Simulation summary

According to WC, ZrNbFe2P2 in Pmn21 has a calculated E_g of 0.00 eV.
According to sX-LDA, an ultrathin sheet of YbOBr in #129 (3 layers) (remark: 4f levels left out) has a calculated E_g of 5.43 eV.
According to PBEsol0, silver lutetium telluride (AgLuTe2) in #164 has a calculated E_g of 1.93 eV.
At the PBEsol+DMFT level, the Fe-Al compound FeAl in #74 shows a calculated E_g of 0.00 eV. In experiments on FeAl (Pm-3m), the band gap is 0 eV (metallic, no gap).
According to HSE06, a (100) film of Pd2Au6Al (about 14 Å thick (on the ordered crystal's own axes), with Pt for the outermost Au) has a calculated E_g of 0.00 eV.
At the WC level, Ga2Ag2GeO6 in #12 shows a calculated E_g of 0.90 eV.
According to PBEsol, the (001) surface of RuCoAl in Cmcm (6.4 Å film) has a calculated E_g of 0.00 eV.
At the SCAN0 level, barium strontium tantalum nitride (Ba3Sr3Ta2N6) in #6 shows a calculated E_g of 2.51 eV.